First-principles data

We ran PBE on titanium replacing aluminum (Ti_{Al}) (next to 1 As and 3 P) in GaAl₃P₂As₂ (#1) (1 in every 12 substituted) and found that its calculated largest energy gap near the Fermi level is 0.913 eV and its calculated gap between the highest occupied and lowest unoccupied levels is 0.051 eV.
In the lab, undoped CuP2 (P21/c) shows a band gap of 1.55 eV (optical absorption edge at room temperature). When a neutral phosphorus-on-copper antisite defect (P_{Cu}) in copper diphosphide (CuP₂) (#14) (calculated in a cell of 24 atoms) is calculated with HSE06, the calculated largest energy gap near the Fermi level is 0.388 eV and the calculated gap between the highest occupied and lowest unoccupied levels is 0.388 eV.